Crystal	Symmetry	Case	Method	Calculated band gap [eV]	observed
4H-SiC	P63mc	-1.5% biaxial strain in the (10-10) plane	r2SCAN	2.55	unstrained SiC (4H polytype, P63mc): band gap = 3.26 eV